{"formula": "ordered NiAs0.5Sb0.5", "sg": "P-6m2, No. 187", "case": "pressure: 8 GPa", "xc": "SCAN", "V/N [Å^3/atom]": 14.6}
{"formula": "MnPt5Ni6", "sg": "P4/mmm, No. 123", "xc": "PBEsol", "formation energy [eV per atom]": -0.06}
{"formula": "TiPBr", "sg": "P3m1, No. 156", "case": "(0001) plane strained biaxially by -1.5%, remaining dimensions unchanged", "xc": "PBE+D3(BJ)", "remark": "doubtful", "ε(0)": 29.5}
{"formula": "Cs2PtH6", "sg": "Fm-3m", "xc": "PBEsol", "frequency of the lowest Γ-point optical mode (negative values denote imaginary frequencies) [cm-1]": 57.97, "one-third of the trace of the high-frequency dielectric tensor": 2.864, "long-wavelength index of refraction (isotropic average)": 1.692, "birefringence (n_e − n_o)": 0.000}
{"formula": "LuAlO3 (LuAP)", "sg": "R3c, No. 161", "xc": "PBEsol", "remark": "without LO-TO splitting", "ω_max(Γ) [cm-1]": 744}
{"formula": "SnSSe", "case": "2D form", "xc": "PBEsol", "E_vac − E_VBM [eV]": 6.14}
{"formula": "Nb3MoO8", "sg": "Cmmm, No. 65", "xc": "LDA", "average DOS within approximately ±0.4 eV of the Fermi level [states/eV per atom]": 0.493, "largest single-site spin moment (m_max) [Bohr magnetons]": 0.000}
{"formula": "titanium dioxide (anatase)", "xc": "MACE-MPA-0+D3(BJ) (machine-learned potential)", "V/N [Å^3/atom]": 11.6, "measured": "volume 12.01 Å³/atom (diffraction)"}
{"formula": "YMn3Nb3Ge6", "sg": "P6mm, No. 183", "xc": "PBEsol", "a-axis lattice constant [angstrom]": 5.381, "lattice parameter c [angstrom]": 8.339, "D_calc [g/cm³]": 7.688, "average nearest-neighbor distance ⟨d_NN⟩ [angstrom]": 2.560, "shortest Nb–neighbor distance in the first coordination shell [angstrom]": 2.691, "distance from niobium to the furthest atom in its first coordination sphere [angstrom]": 2.798}
{"formula": "NiSnAs2", "sg": "R3m, No. 160", "case": "+2% axial strain in the [11-20] direction", "xc": "PBEsol", "average DOS within approximately ±0.2 eV of the Fermi level [states/eV per atom]": 0.638, "mean Fermi velocity ⟨v_F⟩ [10⁵ m/s]": 5.110}
{"formula": "Mo2Zr2C3N", "sg": "R-3m", "xc": "PET-MAD-S 1.6 (machine-learned potential)", "Hill-averaged shear modulus G_H [GPa]": 110.4, "polycrystalline Young's modulus (Hill) [GPa]": 290.6, "elastic constant C11 [GPa]": 438.1, "elastic constant C12 [GPa]": 192.9, "elastic constant C13 [GPa]": 179.4, "elastic constant C33 [GPa]": 395.1}
{"formula": "InSe (indium monoselenide)", "case": "2D form", "xc": "PET-OMAD-S (machine-learned potential)", "average in-plane Young's modulus Y_2D [N/m]": 44.99}
{"formula": "NbSe2", "case": "sheet, +3% uniaxial strain along a shortest lattice vector", "xc": "PBE", "workfunction [eV]": 4.92}
{"formula": "CSi7", "sg": "P-43m, No. 215", "xc": "optB88-vdW", "V/N [Å^3/atom]": 17.5}
{"formula": "Mg4V6WO16", "sg": "I-43m, No. 217", "xc": "r2SCAN", "largest single-site spin moment (m_max) [Bohr magnetons]": 1.870}
{"formula": "TiF2Cl2", "sg": "Cmmm", "case": "-1% biaxial strain in the (010) plane", "xc": "r2SCAN+D3(BJ)", "remark": "doubtful", "orientationally averaged effective hole mass (harmonic average) [m_e]": 1.487}
{"formula": "Na3Bi", "sg": "Fm-3m", "xc": "r2SCAN", "formation energy [eV per atom]": -0.50, "measured": "Na3Bi (P63/mmc): formation enthalpy -190.5 kJ/mol"}
{"formula": "PtPdSi2", "sg": "Pmn21", "xc": "PBE", "formation energy [eV per atom]": -0.61}
{"formula": "BaZnF2Cl2", "sg": "R-3m, No. 166", "xc": "HSE06@PBE", "computed band gap E_g [eV]": 5.36}
{"formula": "WTiNb2O8", "sg": "Pm, No. 6", "case": "-1% axial strain in the [001] direction", "xc": "PBEsol", "V/N [Å^3/atom]": 11.2}
{"formula": "wurtzite indium arsenide", "sg": "P63mc, No. 186", "case": "-1.5% (0001) biaxial strain", "xc": "PET-OMAD-S (machine-learned potential)", "remark": "without LO-TO splitting", "ω_max(Γ) [cm-1]": 215, "measured": "InAs (P63mc): highest zone-centre phonon 217.2 cm⁻¹ (nanostructure, 78 K, Raman scattering)"}
{"formula": "Li2TaNbO6", "sg": "R3", "case": "-3% uniaxial strain along [0001]", "xc": "PET-OMat-S (machine-learned potential)", "strain-induced change in total energy [meV per atom]": 6.028, "σ_uniaxial (tensile > 0) [GPa]": -5.803}
{"formula": "Al5PAs4", "sg": "Cm", "xc": "PET-OMat-S+D3(BJ) (machine-learned potential)", "bulk modulus K [GPa]": 75}
{"formula": "TiSnS4", "case": "2D form", "xc": "r2SCAN", "E_vac − E_VBM [eV]": 6.76}
{"formula": "InGaSbCl", "sg": "P3m1, No. 156", "xc": "rev-vdW-DF2", "a-axis lattice constant [angstrom]": 3.710, "lattice parameter c [angstrom]": 20.10, "D_calc [g/cm³]": 4.736, "average nearest-neighbor distance ⟨d_NN⟩ [angstrom]": 2.736, "shortest Cl–neighbor distance in the first coordination shell [angstrom]": 2.659, "distance from chlorine to the furthest atom in its first coordination sphere [angstrom]": 2.807}
{"formula": "TaNbS5", "sg": "P2/m, No. 10", "xc": "LDA", "effective mass of electrons [m_e]": 0.40}
{"formula": "Ag3NbO4", "sg": "C2/c, No. 15", "xc": "PBE", "effective mass of electrons [m_e]": 3.18}
{"formula": "Gd2SeP", "sg": "R-3m, No. 166", "xc": "r2SCAN", "net magnetization [Bohr magnetons per atom]": 0.00}
{"formula": "NaC (sodium carbide)", "sg": "I41/acd, No. 142", "case": "+0.75% (001) biaxial strain", "xc": "HSE06@PBE", "computed direct band gap [eV]": 4.759}
{"formula": "ReMoO6", "sg": "P4/mmm, No. 123", "xc": "PBEsol", "remark": "doubtful", "formation energy [eV per atom]": -1.82}
{"formula": "MgInAlO4", "sg": "R3m, No. 160", "case": "+1% axial strain in the [1-100] direction", "xc": "r2SCAN", "effective mass of electrons [m_e]": 0.32}
{"formula": "ordered W0.25Mo0.75Te2", "sg": "P-6m2, No. 187", "xc": "r2SCAN+rVV10", "remark": "doubtful", "orientationally averaged effective hole mass (harmonic average) [m_e]": 1.450}